Calculated properties

[GW (G₀W₀@PBE)] marcasite FeS2 (Pnnm) (remark: doubtful: differences from other cells or methods may come from unequal k-meshes, smearings or other settings): calculated band gap = 0.7 eV
[PBE+rVV10L] CuAu-I-type platinum manganese: calculated band gap = 0.0 eV; vs measured: band gap 0 eV (metallic, no gap)
[DFT (PBEsol)] Cu₃SiTe (No. 47): calculated band gap = 0.0 eV
[HSE06@PBE] Sn₇ZnO₈ (No. 25), under biaxial strain of -1% in the (001) plane: calculated band gap = 1.1 eV
[DFT (PBE)] NbTiV₂O₈ (No. 6): calculated band gap = 0.0 eV
[DFT (PBEsol)] MnS (R-3m): calculated band gap = 0.3 eV
[revPBE] Mg4CdS5 (I-4m2): calculated band gap = 2.9 eV
[PBE+rVV10L] Re₃B (No. 63), at p = 4 GPa: calculated band gap = 0.0 eV; vs measured: Re3B (Cmcm) at ambient pressure: band gap 0 eV (a metal, no gap)
[DFT-LDA] Ta₆AlSiC₄ (No. 187): calculated band gap = 0.0 eV
[PBE0] 4H-germanium, under biaxial strain of -1.5% in the (0001) plane: calculated band gap = 1.2 eV
[rSCAN] Zn₂GaIn₃O₈ (No. 166): calculated band gap = 2.0 eV
[GW (G₀W₀@PBE)] hexagonal lithium iodide, under biaxial strain of +2.4% in the (0001) plane: calculated band gap = 6.3 eV; vs measured: LiI (P63mc): optical gap 6.12 eV (film, exciton spectrum)
[r²SCAN+rVV10] Sn₂Pt₂S₇Se (No. 8): calculated band gap = 1.2 eV
[PBE0@PBE] SnGeSi₄N₈ (No. 6), biaxially strained by -3% in the (001) plane, cell otherwise fixed: calculated band gap = 4.9 eV
[DFT-LDA] Mg₂GeSiN₄ (No. 7), +0.75% uniaxial strain parallel to [001]: calculated band gap = 3.2 eV
[DFT (PBEsol)] Ba₂TiNbTe₆ (No. 164): calculated band gap = 0.0 eV